Simulation summary

When unstrained NiAl (Pm-3m) is measured, the volume is 11.96 Å³/atom (diffraction). When β-nickel monoaluminide (-1% uniaxial strain along [111]) is calculated with PW91, the mean atomic volume is 12.0 Å³ per atom.
When InAl5Sb6 in P3m1 is calculated with MACE-MPA-0+D3(BJ) (machine-learned potential), the mean atomic volume is 29.8 Å³ per atom.